Calculated properties

Experiment gives Li2O (Fm-3m) a volume of 8.23 Å³/atom (diffraction) and a formation enthalpy of -142.4 kcal/mol (fluorite type, 298 K). According to RPBE, Li2O (space group Fm-3m) (compare: elements) has a volume V from the Hammer–Hansen–Nørskov functional (RPBE) of 8.63 Å3/atom and an E_form (GGA-RPBE) of -1.712 eV atom⁻¹.
Experiment gives La2NiMnO6 (P21/c) a saturation moment per atom of 0.425 μB (B-site ordered monoclinic double perovskite, ceramic, 10 K, SQUID-VSM magnetometry). At the PBE level, La2NiMnO6 (space group P21/c) shows a magnetic moment of 0.50 μB/atom.
According to r2SCAN, AgCl (space group P3m1) has a magnetic moment of 0.00 μB/atom.
At the PBEsol level, Mg2CrH8 (space group I-42m) shows a formation energy from the elements of -0.20 eV atom⁻¹.
At the r²SCAN+rVV10 level, CuC2NH2I (space group P-1) shows a density of 3.71 g/cm³, an energy relative to competing phases of 192 meV atom⁻¹ and an atomisation energy per atom of 4.41 eV atom⁻¹.
According to r²SCAN+rVV10, Ba3PdBr4 (space group I4/mcm) has a magnetic moment of 0.00 μB/atom.
According to r2SCAN, CsCr3S3 (space group P63/m) has a maximum local magnetic moment of 3.07 Bohr magnetons and a saturation magnetization of 0.00 T.
At the r²SCAN+U level, NaTiF3 (space group Fddd) shows a density of 3.00 g/cm³ and an energy relative to competing phases of 91 meV atom⁻¹.
At the r2SCAN level, LiScAuSi2 (space group I-4m2) shows a magnetic moment of 0.00 μB/atom.
According to HSE06, CsCu3TiS4 (space group P2) has a theoretical minimum direct band gap of 2.77 eV.
At the r2SCAN level, CuZnBS3 (space group C222) shows an average volume per atom of 15.8 Å3/atom.
According to PBE, K2ZrP2 (space group Ibam) has an average volume per atom of 32.6 Å3/atom.